We ran DFT (PBEsol) on the (001) surface of RuAsSe [P21/c] (5.7 Å film) and found that its work function Φ is 5.0 eV. When tetragonal Rh2PdSe4 [I41/amd, No. 141] is calculated with DFT (r2SCAN), the mean density of states in a window of roughly ±0.4 eV centred on E_F is 0.511 states/eV per atom. We ran DFT-LDA on a neutral Ru vacancy (site 2 of 3) in TiRu3P2 [Pmc21] (24-atom cell) and found that its mean density of states in a window of roughly ±0.4 eV centred on E_F is 0.625 states/eV per atom. When neutral Vac_Sb (8-fold site) in tetragonal Mg4KSb3 [P4/mmm, No. 123] (simulation box of 32 atoms) is calculated with hybrid DFT (HSE06), the computed E_gap (HOMO-LUMO) is 0.000 eV. When C_N (site 2 of 3) in triclinic Hf5ScN5 [P-1, No. 2] (1 of 15 replaced) is calculated with MS1, the mean density of states in a window of roughly ±0.4 eV centred on E_F is 0.305 states/eV per atom. We ran DFT (PBEsol) on Si_Fe in L10 FeNi (1 of 16 replaced) and found that its ΔE_sub is -1.4 eV. We ran DD-r2SCANH on tetragonal CaCsP [P4/nmm, No. 129] and found that its computed max. energy gap near E_F is 2.888 eV and its computed E_gap (HOMO-LUMO) is 2.888 eV. We ran hybrid DFT (HSE06) on neutral Li_i in triclinic GaIn6Sb7 [P1, No. 1] (28 atoms per supercell, pure elements as reference) (remark: doubtful: it includes the strain energy of another functional's geometry) and found that its E_f is 0.1 eV. We ran WC on monoclinic Ga3Pd2Mg2(001) surface [C2/m, No. 12] (d_slab = 6.2 Å) and found that its work function Φ is 4.1 eV. We ran DFT (PBEsol) on tetragonal Pt3CaSi(100) surface [I4mm, No. 107] (d_slab = 8.0 Å) and found that its work function Φ is 4.2 eV. When neutral Vac_Cd (site 2 of 2) in monoclinic HgCd2Mg3S6 [Cm, No. 8] (simulation box of 36 atoms) is calculated with PBEsol+SOC (remark: doubtful: the moment doesn't fit the electron count, so bands are partly filled on this k-mesh), the net magnetic moment of the simulation cell (spin only) is 1.849 μB, the largest atomic spin magnetic moment is 0.208 μB and the maximum on-site orbital magnetic moment (absolute value) is 0.006 μB. We ran hybrid DFT (HSE06) on orthorhombic ZnCaBaAs2(110) surface [Cmc21, No. 36] (d_slab = 8.4 Å) and found that its computed lowest direct bandgap is 1.728 eV. When Y_Ca in monoclinic CaO2 (calcium peroxide) [C2/c, No. 15] (12.5% Y-doped) is calculated with hybrid DFT (HSE06) (remark: doubtful: the k-mesh, or the interpolation on it, may be too coarse), the computed E_gap (HOMO-LUMO) is 0.232 eV. When tetragonal Ag4PdMg5(101) surface [P4/mmm, No. 123] (d_slab = 12.7 Å) is calculated with hybrid DFT (HSE06), the computed electronic band gap is 0.0 eV. When a (001) slab of mcbirneyite (copper(II) orthovanadate) (d_slab = 6.1 Å) is calculated with hybrid DFT (HSE06), the largest atomic spin magnetic moment is 0.741 μB. We ran DFT (PBEsol) on cubic InAgAuY(110) surface [F-43m, No. 216] (d_slab = 9.7 Å) and found that its work function Φ is 3.9 eV. We ran DFT (r2SCAN) on tetragonal HgCd2SSe2(100) surface [I-4m2, No. 119] (d_slab = 6.4 Å) and found that its electron affinity (EA) is 4.3 eV. When Co_Nb in layered lithium niobite (25% Co-doped) is calculated with TASK (remark: doubtful: the moment doesn't fit the electron count, so bands are partly filled on this k-mesh), the net magnetic moment of the simulation cell (spin only) is 3.722 μB and the largest atomic spin magnetic moment is 2.874 μB. When Ni substituting for Ta in TaB2 [P-3m1] (1 in 18) is calculated with r2SCAN+rVV10, the ΔE_sub is 1.1 eV. When wurtzite gallium nitride [P63mc, No. 186] is calculated with PET-MAD-S 1.6 (machine-learned potential), the second-order elastic constant C44 is 93.81 GPa, the Poisson's ratio (Voigt–Reuss–Hill average) is 0.257, the aggregate compressional wave velocity V_P is 7.395 km/s, the shear sound speed (polycrystalline) is 4.229 km/s and the Debye temperature from elastic constants is 622.1 K. In the lab, it shows a C44 of 103 GPa (wurtzite), a Poisson's ratio of 0.183 (298 K), a longitudinal speed of sound of 7.8 km/s (from the single-crystal elastic constants), a transverse speed of sound of 4.44 km/s (from the single-crystal elastic constants) and a Debye temperature of 600 K (298 K). When tetragonal PtCaGeSi2(100) surface [I4mm, No. 107] (d_slab = 8.5 Å) is calculated with DFT (r2SCAN), the mean nearest-neighbour (NN) spacing is 2.549 Å, the film thickness measured between the outermost atomic centers is 6.725 Å and the smallest interatomic separation is 2.307 Å. We ran hybrid DFT (HSE06) on triclinic Ti2Hf2Pb4SeO11 [P1, No. 1] (short dopant–dopant distance) and found that its computed max. energy gap near E_F is 2.991 eV and its computed E_gap (HOMO-LUMO) is 2.991 eV. We ran DFT (r2SCAN) on neutral Vac_Mn in tetragonal SnMnTl2Te4 [I-42m, No. 121] (32 atoms per supercell, pure elements as reference) (remark: not the ground state) and found that its E_f is 2.6 eV. When tetragonal Ag2RuV(100) surface [P4/nmm, No. 129] (d_slab = 8.8 Å) is calculated with r2SCAN+SOC, the work function Φ is 4.2 eV. When Li_Au (next to 6 Ga and 3 Sc) in trigonal GaAuSc [P31m, No. 157] (1 of 9 replaced) is calculated with OFR2 (remark: doubtful: it includes the strain energy of another functional's geometry), the ΔE_sub is 1.0 eV. When a (110) slab of tetragonal LiAlO2 (lithium aluminum oxide) [I41/amd, No. 141] (d_slab = 5.5 Å) is calculated with hybrid DFT (HSE06), the computed lowest direct bandgap is 5.385 eV. When Bi_Pb (next to 4 S and 2 Se) in monoclinic SnPbSSe [P2/m, No. 10] (1 of 8 replaced) is calculated with DFT (PBEsol) (remark: doubtful), the ΔE_sub is 0.7 eV. When neutral Vac_H in tetragonal PdKCsH4 [I-4m2, No. 119] (56 atoms per supercell, pure elements as reference) is calculated with MACE-MPA-0 (machine-learned potential), the E_f is 1.0 eV. We ran EAM (force field) on monoclinic AgCuPt10 [Cm, No. 8] and found that its isotropic shear modulus μ (Hill approximation) is 63.63 GPa, its Young's modulus (Voigt–Reuss–Hill average) is 176.0 GPa, its highest Gamma-point phonon wavenumber of the calculated cell is 209.2 cm-1, its formation energy referenced to the Amm2 phases of Pt5Cu and Pt5Ag is 4.645 meV per atom, its Poisson's ratio (Voigt–Reuss–Hill average) is 0.383 and its aggregate compressional wave velocity V_P is 4.125 km/s. When tetragonal In2Ti4C(001) surface [I41/amd, No. 141] (d_slab = 12.7 Å) is calculated with DFT (r2SCAN), the computed electronic band gap is 0.0 eV. We ran AM05 on trigonal Na5RbAs2 [P3m1, No. 156] and found that its spectral reflectance at 589 nm is 39.05 %, its real refractive index (589 nm) is 3.324, its extinction coefficient at 589 nm is 1.766, its real refractive index (193 nm) is 0.635 and its extinction coefficient at 193 nm is 1.218. We ran PET-OMat-S (machine-learned potential) on neutral N_i in cubic IrFeV6 [Pm-3, No. 200] (32 atoms per supercell, pure elements as reference) and found that its E_f is -0.2 eV.